| formula | space group | system | functional | remark | theoretical E_gap [eV] | expt. |
|---|---|---|---|---|---|---|
| CsBiP2S6 | Pc | - | HSE06 | - | 2.38 | - |
| Ba2ClCuO2 | R-3m | - | HSE06 | - | 3.88 | - |
| S3ScTb | Cmcm | - | r2SCAN | 4f levels left out | 0.75 | - |
| ZnHfF6 | Fm-3m | - | HSE06 | - | 8.64 | - |
| CdMgTe2 | P-4m2 | - | HSE06 | - | 2.28 | - |
| BiO6Pb2V | Cmc21 | - | HSE06 | - | 3.84 | - |
| BiBO3 | P63mc | - | HSE06 | - | 4.74 | - |
| BeF4Li2 | I-42d | start: r²SCAN | GW (G0W0@r2SCAN) | - | 13.51 | - |
| Be3Ru4V | Im-3m | - | r2SCAN | - | 0.00 | - |
| As2Mg5Te2 | P-3m1 | - | HSE06 | - | 1.49 | - |
| Ag3BiI6 | C2/m | - | HSE06 | - | 2.15 | - |
| Br2CsCu | C2/c | - | HSE06 | - | 3.68 | - |
| Ca2MgSi2O7 | P21/c | - | HSE06 | - | 6.43 | Ca2MgSi2O7 (P-421m): optical gap = 7.0 eV (roughly, between 10 K and room temperature, from the excitation spectra of Eu²⁺) |
| Cu2LuRhS4 | Pmc21 | - | r2SCAN | - | 0.50 | - |
| LiBaBi | P4/nmm | - | HSE06 | - | 0.64 | - |
| CoCuF7Sr | C2/c | - | HSE06 | - | 3.80 | - |
| orthorhombic LaO4Ta | - | - | DD-r2SCANH with spin-orbit coupling | - | 5.64 | - |
| Ca2MnP2 | Ibam | - | PBE | - | 0.91 | - |
| CSi2ThTi2 | Pmmn | - | r2SCAN | - | 0.00 | - |
| CoNb5Rh2 | P-4m2 | - | PBE | - | 0.00 | - |
| CuNaS2Zn | P3m1 | - | HSEsol | - | 1.39 | - |
| S3SbTl3 | R3m | - | DD-RSH-CAM with spin-orbit coupling | - | 1.66 | band gap = 1.78 eV (optical spectroscopy) |
| CaOSZn | P63mc | - | an optimally tuned hybrid with spin-orbit coupling | - | 4.92 | band gap = 3.7 eV (hexagonal) |
| Cs2SnI2Br4 | I4/mmm | - | HSEsol | - | 1.70 | Cs2SnI2Br4 (alloy, Fm-3m): band gap = 1.63 eV (film, from diffuse reflectance spectra) |